Benchmark for Na2Mg(SO4)2·4H2O (P21/c)

### Bulk modulus
| source | value | notes |
|---|---|---|
| r2SCAN meta-GGA | 37.7 GPa | calculated |
| r2SCAN+rVV10 | 42 GPa | calculated |
| lab | 36 GPa | by x-ray diffraction under pressure, on a single crystal |